Simulation summary

PET-OMAD-S (machine-learned potential) predicts that Au4In7Sb in Amm2 (+1.5% uniaxial strain along [010]) has a volume of 24 Å³ per atom.

DFT (LDA) gives monoclinic Hf2Zr2Se5Te3 in Pm (+2.4% equibiaxial strain in (100), other strain components zero) a density of states within about 0.4 eV of the Fermi level of 0.199 states/eV per atom.

DFT-PBEsol gives rhombohedral Mg2SnGeO6 in R3 a hole mass (harmonic mean over directions) of 2.048 m_e.

MACE-MPA-0 (machine-learned potential) gives GeS in F-43m (remark: doubtful: it includes the strain energy of another functional's geometry) an energy relative to the rocksalt structure of 250.9 meV/atom.

SevenNet-0 (machine-learned potential) gives CdMg3S2Te2 in Cmm2 an energy of formation of -1.0 eV per atom.

DFT-PBEsol gives rhombohedral Ru4GeSi3 in R3 (ε_[0001] = +2.4%, uniaxial) a volume of 13 Å³ per atom.

DFT-PBE predicts that orthorhombic Te2SO9 in Cmmm (external pressure of 4 GPa) has a density of states within about 0.4 eV of the Fermi level of 0.230 states/eV per atom.

GW (G₀W₀@PBE) gives monoclinic GaYN2 in Cm a calculated smallest direct gap of 2.695 eV.

GFN1-xTB (tight binding) gives 24R-SiC in R3m (external pressure of 8 GPa) a mean electron mass of 0.60 electron masses. Measurements on SiC (α, wurtzite, P63mc) at ambient pressure find an electron mass of 0.6 m_e.

r2SCAN+D3(BJ) predicts that monoclinic GaVTe4 in P2/m has a density of states within about 0.4 eV of the Fermi level of 0.439 states/eV per atom and a largest spin moment on one atom of 1.678 μB.

DFT (LDA) predicts that monoclinic RuO4 in C2/c has a mean electron mass of 2.90 electron masses.

DFT-PBE gives MgZnSSe in P3m1 (on the lattice of CdZnSSe) a hole mass (harmonic mean over directions) of 0.452 m_e.

r2SCAN+rVV10 predicts that B1 HfN has a volume of 12 Å³ per atom. In the lab, it shows a volume of 11.53 Å³/atom (diffraction).

DFT-PBE predicts that tetragonal Ba2FeNbO6 in P4/mmm (shear strain of +1.2% between the [100] and [001] directions) has a mean distance to the nearest neighbour of 2.154 Å, a shortest distance from O to its first shell of neighbours of 1.972 Å and a longest distance from O to its first shell of neighbours of 2.016 Å.

DFT (LDA) gives layered Li2MnO3 (ε_[010] = +0.8%, uniaxial) a volume of 8 Å³ per atom. When unstrained Li2MnO3 (C2/m) is measured, the volume is 8.24 Å³/atom (diffraction).

DFT-PBEsol predicts that monoclinic AlIn5As6 in Cm (ε_[010] = +2%, uniaxial) has an energy relative to the unstrained cell of 2.193 meV/atom and a uniaxial stress, positive in tension of 1.433 GPa.

r2SCAN+rVV10 gives hexagonal MoSSe in P63mc a calculated band gap of 0.8 eV. Measurements on MoSSe (P3m1) find an optical gap of 1.68 eV (film, 1 layer, photoluminescence).

DFT (LDA) predicts that monoclinic Ge2SbPO in Cm (under biaxial strain of -0.75% in the (100) plane) has a volume of 21 Å³ per atom.

rSCAN gives β-NbNO a calculated smallest direct gap of 2.052 eV. Experiment gives NbNO (P21/c) an optical gap of 2.1 eV (at an unstated temperature, on a film).

PW91 predicts that a 2D sheet of VPtS2Se2 has a calculated band gap of 0.0 eV.

DFT-PBEsol gives tetragonal Ca2TiSnO6 in P4/mmm (remark: doubtful) a mean electron mass of 0.64 electron masses.

RPBE predicts that orthorhombic Li4ZrS3O in Cmc21 has a hole mass (harmonic mean over directions) of 1.236 m_e.

optB88-vdW gives orthorhombic YReRh2Si2 in Cmmm a density of states within about 0.2 eV of the Fermi level of 0.701 states/eV per atom.

DFT-PBEsol gives HfTi2O6 in C2 (remark: without LO-TO splitting) a top optical phonon of 973 cm⁻¹.

PBE+U predicts that NiZnCr3O8 in Cmc21 has a volume of 11 Å³ per atom.

PET-OMAD-S (machine-learned potential) predicts that rhombohedral Hf5SiN8 in R-3m (remark: without LO-TO splitting) has a top optical phonon of 837 cm⁻¹.

DFT (r2SCAN) predicts that tetragonal CdCo4O5 in I-4m2 has an energy of formation of -1.1 eV per atom.

AM05 gives orthorhombic HfGeSi2O8 in Cmm2 a volume of 9 Å³ per atom.

PBE+D3 gives trigonal InGaAl2N4 in P3m1 (under biaxial strain of -2% in the (0001) plane) a calculated band gap of 1.0 eV.

DFT-PBE predicts that WC in P63mc (+2.4% biaxial strain in the (0001) plane) has a density of states within about 0.2 eV of the Fermi level of 0.477 states/eV per atom, an energy relative to the unstrained cell of 24.55 meV/atom and a mean in-plane stress, positive in tension of 12.99 GPa.

DFT-PBE gives orthorhombic Sr2Ni3Al9 in Cmcm a lattice constant a of 13.01 Å, a lattice constant b of 7.615 Å and a lattice constant c of 9.621 Å.

rev-vdW-DF2 predicts that PtTe in R-3m (-3.6% biaxial strain in the (10-10) plane) has a density of states within about 0.2 eV of the Fermi level of 0.493 states/eV per atom, a mean Fermi velocity of 7.929 10⁵ m/s, an energy relative to the unstrained cell of 17.38 meV/atom and a mean in-plane stress, positive in tension of -3.384 GPa.